First-principles data

Q: What does DFT (r2SCAN) give for MnFeGa(100) (space group No. 62)?
A: The work function is 4.10 eV.

Task: estimate the an estimate of Ce³⁺'s light (PBEsol ΔSCF and a learned potential's force constants) result for Lu₂ZrO₅ (space group No. 63).
Answer: estimated Stokes shift of Ce³⁺ 0.23 eV and estimated width of each of Ce³⁺'s two emission bands at 300 K 211 meV